Compound  Symmetry  measured  Theory  r2SCAN Eg w/o SOC [eV]
Zn3Te2Se  Cc  -  DFT-r2SCAN  1.76
Tl2AgCuS2  #72  -  DFT-r2SCAN  0.49
BiS2 (bismuth disulfide)  #4  BiS2 (monoclinic high-pressure phase, C2/m): band gap = 1.1 eV (powder, UV-Vis-NIR spectroscopy)  DFT-r2SCAN  1.18
Tl2AgCaBr5  #36  -  DFT-r2SCAN  3.16
Na2LaReN4  #31  -  DFT-r2SCAN  2.86
BaIn2Te4  Cccm  -  DFT-r2SCAN  1.27
CsCaH2F  P4/mmm  -  DFT-r2SCAN  3.54
Na5BiO5  C2/m  -  DFT-r2SCAN  1.54
C10H14Cl2N8O3  #2  -  DFT-r2SCAN  3.75
C4H7N3O  #14  -  DFT-r2SCAN  5.16
Cu2ZnSnTe2Se2  #5  -  DFT-r2SCAN  0.08
C18H14N4O2  #2  -  DFT-r2SCAN  3.09